tetragonal Ba2Sc2O5 (space group P4/mmm, no. 123) (under 9 GPa) was studied in GGA-PBEsol, where its effective mass of electrons equals 0.67 m₀. Within GGA-PBEsol, tetragonal GaIn4As2Sb3 (space group I-4m2, no. 119) (under uniaxial strain of +2% in the [100] direction) is found to have a calculated VBM–CBM gap of 0.00 eV. trigonal Pb3P2Se6 (space group P-3, no. 147) (under uniaxial strain of +1% in the [1-100] direction) was studied in SCAN0, where its calculated VBM–CBM gap equals 2.08 eV. Within GGA-PBEsol, orthorhombic LiLaTi2O6 (space group Amm2, no. 38) is found to have a mass density of 4.848 g/cm3, an average nearest-neighbor distance ⟨d_NN⟩ of 1.956 Å, a lattice parameter a of 7.727 Å, a b of 5.428 Å, a cell length c of 5.513 Å and an average of the 12 shortest interatomic distances from the Li site of 2.770 Å. As measured, ZnSe (F-43m) has a formation enthalpy of -160 kJ/mol (298 K, thermochemical tables). rhombohedral ZnSe (space group R-3m, no. 166) was studied in MACE-MPA-0 (machine-learned potential) (remark: doubtful: it includes the strain energy of another functional's geometry), where its formation energy equals -0.60 eV per atom. Within r2SCAN+D3(BJ), monoclinic Hf2Ti2SnS10 (space group C2/m, no. 12) is found to have a harmonic mean of the directional hole effective masses of 0.737 m₀. Within HSE06 hybrid DFT, hexagonal MnCrP2 (space group P6_3/mmc, no. 194) (in the MnWP2 lattice) is found to have a net magnetic moment μ of 1.75 μB/atom. Within GGA-PBEsol, trigonal Ba3SrZn3H14 (space group P31m, no. 157) is found to have a harmonic mean of the directional hole effective masses of 0.552 m₀. Within LDA+U, monoclinic CaCoS2O8 (space group C2/m, no. 12) (magnetic configuration: parallel) is found to have a largest local magnetic moment (spin contribution) of 2.529 μB. tetragonal Fe4AlSi3 (space group P4/mmm, no. 123) (-2.4% equibiaxial strain in (100)) was studied in r2SCAN meta-GGA, where its calculated VBM–CBM gap equals 0.00 eV. Within GLLB-SC, rhombohedral PtHgF6 (space group R-3, no. 148) (under uniaxial strain of +0.8% in the [0001] direction) is found to have a calculated direct band gap of 3.261 eV. Within SevenNet-0 (machine-learned potential), tetragonal BaCdMnZn2As2O2 (space group I4mm, no. 107) (remark: without LO-TO splitting) is found to have a highest phonon wavenumber at q = 0 (without LO–TO splitting) of 417 cm⁻¹. Within WC, tetragonal Mg3BN3 (space group P4/mmm, no. 123) is found to have a lowest zone-center optical phonon frequency (negative if imaginary) of 148.4 cm⁻¹. Within PET-OMat-S (machine-learned potential), hexagonal Co6BSn2 (space group P-62m, no. 189) is found to have a lowest zone-center optical phonon frequency (negative if imaginary) of 81.29 cm⁻¹. In the lab, C12H16NiO2S8 (P-1) at ambient pressure shows a volume of 12.35 Å³/atom (150 K, diffraction). triclinic C12H16NiO2S8 (space group P-1, no. 2) (under 4 GPa) was studied in r2SCAN+D3(BJ), where its average volume per atom equals 10.1 Å³/atom. tetragonal Cu2HgSnTe4 (space group I-42m, no. 121) (+1.5% equibiaxial strain in (100)) was studied in PBE0, where its calculated VBM–CBM gap equals 0.83 eV. RbAg2AuS2 (space group C2/m) (C2/m order with 67% unlike pairs) was studied in GGA-PBEsol, where its average volume per atom equals 27.4 Å³/atom. Within HSE06 hybrid DFT, monoclinic HfTaTeSSe2 (space group Pm, no. 6) (+2.4% equibiaxial strain in (001)) is found to have a near-Fermi-level density of states (DOS, window half-width ≈ 0.4 eV) of 0.392 states/eV per atom. orthorhombic CH2ClI (space group Pna2_1, no. 33) (-1% equibiaxial strain in (001)) was studied in r2SCAN meta-GGA, where its effective mass of electrons equals 1.33 m₀. La2YBiTe2 (space group Imm2) (+1.2% uniaxial strain along [001]) was studied in GGA-PBEsol, where its near-Fermi-level density of states (DOS, window half-width ≈ 0.2 eV) equals 0.555 states/eV per atom, its energy relative to the unstrained structure equals 0.726 meV atom⁻¹ and its stress along the uniaxial loading direction (positive for tension) equals 0.589 GPa. trigonal Mg2SiS4 (space group P-3m1, no. 164) was studied in SCAN+rVV10, where its calculated VBM–CBM gap equals 2.78 eV. orthorhombic K2PdF3Br (space group Amm2, no. 38) was studied in WC, where its average volume per atom equals 20.2 Å³/atom. monoclinic YGaN2 (space group C2/m, no. 12) was studied in HSE06 hybrid DFT, where its calculated direct band gap equals 2.793 eV. Within GGA-PBEsol, tetragonal TiMn2Fe5 (space group I4/mmm, no. 139) (under 10 GPa) (remark: doubtful) is found to have an average volume per atom of 10.4 Å³/atom.